Task: estimate the DFT-r2SCAN result for silver tantalum fluoride (AgTaF₆) (#163).
Answer: volume 16 Å³/atom
Experimentally, AgTaF6 (P42/mcm) has a volume of 14.98 Å³/atom (diffraction).

Q: What does r2SCAN+U+rVV10 give for SrFe3Cl12 (R3c)?
A: The volume is 32 Å³/atom.

Q: What does r2SCAN+rVV10 give for Na2SrCeTe4 (P2/m)?
A: The volume is 33 Å³/atom.

Task: estimate the DFT-r2SCAN result for the Co-Ni-Zn-Ga compound CoNiZnGa (#216).
Answer: volume 12 Å³/atom